Formula & Space group & System & observed & Functional & Remark & Result \\
\hline
rubidium silver uranium sulfide RbAgUS$_3$ & Cmcm, orthorhombic & - & - & r2SCAN+rVV10 & - & energy above the hull (EAH) 0.0 meV atom⁻¹; cohesive energy 4.61 eV per atom; theoretical density 5.67 g/cm^3 \\
gillespite-type SrCrSi$_4$O$_{10}$ & - & - & volume 13.50 Å³/atom (diffraction) & r2SCAN+U & - & volume per atom 13.6 Å³/atom \\
stannite copper cadmium germanium selenide & - & n-type carriers & - & r2SCAN + spin-orbit coupling & The undoped crystal's own electrons and holes change the coefficient by 10 μV/K or more up to 10¹⁸ per cm³ at 600 K and up to 10¹⁹ at 900 K, and the second set's often at heavier doping and lower temperature too. Those values hang on the gap, and on giving electrons and holes the same relaxation time. r2SCAN usually makes a gap too narrow. HSE06 gives these bands a gap of 0.82 eV & maximum PF/τ at room temperature 1.7 ×10¹⁰ W/(m K² s); maximum PF/τ at 600 K 7.1 ×10¹⁰ W/(m K² s); maximum PF/τ at 900 K 15 ×10¹⁰ W/(m K² s) \\
Ag$_3$TaSe$_3$S & R3m, rhombohedral & - & - & r2SCAN+rVV10 and r2SCAN & - & average longitudinal optical (LO) phonon energy 26 meV \\
Y$_3$AsO$_7$ & Cmcm, orthorhombic & - & - & r2SCAN & - & d$_{NN}$(As–O) 1.83 Å; d$_{NN}$(Y–O) 2.17 Å \\
ZrTiO4 & P1 & electrons & - & r2SCAN + spin-orbit coupling & The electrons are so heavy that they may hop rather than move in bands, which the calculation assumes & Seebeck coefficient (1e+18 cm⁻³ doping, 600 K) -775 μV/K; Seebeck coefficient (1e+19 cm⁻³ doping, 600 K) -577 μV/K; Seebeck coefficient (1e+20 cm⁻³ doping, 600 K) -378 μV/K; Seebeck coefficient (1e+21 cm⁻³ doping, 600 K) -179 μV/K \\
BaAl2O(BO3)2 & R32 & electrons & - & HSE06 + spin-orbit coupling & - & Seebeck coefficient (1e+18 cm⁻³ doping, 300 K) -414 μV/K; Seebeck coefficient (1e+19 cm⁻³ doping, 300 K) -222 μV/K; Seebeck coefficient (1e+20 cm⁻³ doping, 300 K) -73 μV/K \\
calcium cobalt oxide Ca$_5$CoO$_6$ & C2/m, monoclinic & - & - & r2SCAN+U & - & highest phonon frequency ω$_{max}$ 561 1/cm; highest zone-centre LO frequency 561 1/cm; mean vibrational frequency 291 1/cm; θ$_D$ (from mean phonon frequency) 559 K; largest frequency gap in the phonon band structure 0 1/cm; phonon zero-point energy E$_{ZP}$ 54.2 meV atom⁻¹ \\
zinc nickel scandium oxide ZnNiScO$_4$ & C2/c, monoclinic & - & - & r2SCAN+U & - & one-dimensional r.m.s. amplitude of vibration of zinc atoms at 0 K 0.041 Å; one-dimensional r.m.s. amplitude of vibration of nickel atoms at 0 K 0.036 Å; one-dimensional r.m.s. amplitude of vibration of scandium atoms at 0 K 0.041 Å; one-dimensional r.m.s. amplitude of vibration of oxygen atoms at 0 K 0.053 Å \\
LaBiOSe$_2$ & P4/nmm, tetragonal & - & - & HSE06 + spin-orbit coupling & - & undoped Seebeck coefficient α at room temperature (scattering rate ∝ DOS) -436 μV/K; undoped Seebeck coefficient α at 600 K (scattering rate ∝ DOS) -220 μV/K; undoped Seebeck coefficient α at 900 K (scattering rate ∝ DOS) -167 μV/K \\
CuGe$_2$P$_3$ & Cc, monoclinic & - & CuGe2P3 (phase not stated): density 4.318 g/cm³ & r2SCAN & - & energy above the hull (EAH) 0.0 meV atom⁻¹; cohesive energy 3.78 eV per atom; theoretical density 4.37 g/cm^3 \\
rubidium hexacyanocobaltate(III) & P2$_1$/c, monoclinic & n-type carriers & - & HSE06 + spin-orbit coupling & The electrons are so heavy that they may hop rather than move in bands, which the calculation assumes & Seebeck coefficient (1e+18 cm⁻³ doping, 900 K) -844 μV/K; Seebeck coefficient (1e+19 cm⁻³ doping, 900 K) -647 μV/K; Seebeck coefficient (1e+20 cm⁻³ doping, 900 K) -449 μV/K; Seebeck coefficient (1e+21 cm⁻³ doping, 900 K) -253 μV/K \\
Hf$_3$GeO$_8$ & P-43m, cubic & - & - & r2SCAN & signs depend on the cell's orientation & bare electronic contribution to r$_{41}$ 0.53 pm/V \\
potassium mercury phosphide K$_4$HgP$_2$ & R-3m, rhombohedral & - & - & r2SCAN+rVV10 & - & root mean square atomic displacement (K, ∥ c, 298 K) 0.191 Å; square root of the mean-square displacement (MSD) of K along an axis normal to c at 298 K 0.160 Å; root mean square atomic displacement (Hg, ∥ c, 298 K) 0.128 Å; square root of the mean-square displacement (MSD) of Hg along an axis normal to c at 298 K 0.146 Å; root mean square atomic displacement (P, ∥ c, 298 K) 0.129 Å; square root of the mean-square displacement (MSD) of P along an axis normal to c at 298 K 0.151 Å \\
HgZnS2 & P-4m2 & - & - & HSE06 + spin-orbit coupling & - & a-axis electrical conductivity per relaxation time σ/τ of the undoped material at 900 K 0.00043 ×10¹⁸ per Ω m s; conductivity-to-relaxation-time ratio (undoped, c direction, 900 K) 0.00039 ×10¹⁸ per Ω m s \\
Cr-Ga compound CrGa$_4$ & Im-3m, cubic & p-type conduction & - & r2SCAN + spin-orbit coupling & The undoped crystal's own electrons and holes change the coefficient by 10 μV/K or more up to 10²¹ per cm³ at 300 K, up to 10²¹ at 600 K and up to 10²¹ at 900 K, and the second set's often at heavier doping and lower temperature too. Those values hang on the overlap, and on giving electrons and holes the same relaxation time. HSE06 gives these bands no gap & Seebeck coefficient (1e+18 cm⁻³ doping, 900 K) 23 μV/K; Seebeck coefficient (1e+19 cm⁻³ doping, 900 K) 24 μV/K; Seebeck coefficient (1e+20 cm⁻³ doping, 900 K) 34 μV/K; Seebeck coefficient (1e+21 cm⁻³ doping, 900 K) 79 μV/K \\
hexagonal YPdAl & P-62m, hexagonal & - & - & r2SCAN & - & phonon energy ħω below which 50% of the resistivity ρ(77 K) arises 11 meV \\
CoVO3 & P-1 & at 600 K & - & r2SCAN+U & - & phonon thermal conductivity 4.7 W/(m·K); κ$_{lat}$ without phonon-isotope scattering 4.7 W/(m·K); lattice thermal conductivity of a polycrystal with 100 nm grains 3.7 W/(m·K); lattice thermal diffusivity (D$_{lat}$) 1.2 mm²/s; heat capacity at constant volume (C$_v$) 3.81 MJ/(m³ K); heat-capacity-weighted relative anharmonic linewidth (% of phonon frequency) 4.7 \\
Ca-Pt-Ga compound Ca$_4$PtGa$_3$ & Pmm2, orthorhombic & - & - & r2SCAN & - & phonon energy ħω below which 50% of the resistivity ρ(77 K) arises 8.7 meV \\
CuPt-ordered InAs$_{0.5}$P$_{0.5}$ & - & - & - & r2SCAN and r2SCAN+rVV10 & - & highest polar LO phonon frequency 329 1/cm \\
metanatrolite (Na2Al2Si3O10) & C2 & - & - & r2SCAN & - & largest component of the Pockels tensor 0.61 pm/V; maximum electro-optic figure of merit n³r 2.24 pm/V; largest electro-optic n³r normalised to the permittivity along the field 0.25 pm/V \\
cubic rubidium hexafluoromanganate(IV) & - & - & - & r2SCAN+U and HSE06 & - & ν of the strongest IR band 623 1/cm; intensity of the strongest infrared line 1262 km/mol; summed IR intensity ΣI_IR 1570 km/mol; highest polar LO phonon frequency 676 1/cm \\
Cu2InBS4 & I-4 & - & - & r2SCAN & - & energy above the hull (EAH) 27 meV atom⁻¹; cohesive energy 4.04 eV per atom; theoretical density 4.53 g/cm^3 \\
Sc3In3HfSe8 & R-3m & at 300 K & - & r2SCAN+rVV10 & - & lattice contribution to the thermal conductivity parallel to a 0.99 W/(m·K); lattice thermal conductivity along the b axis 0.99 W/(m·K); lattice thermal conductivity along the c axis 0.42 W/(m·K) \\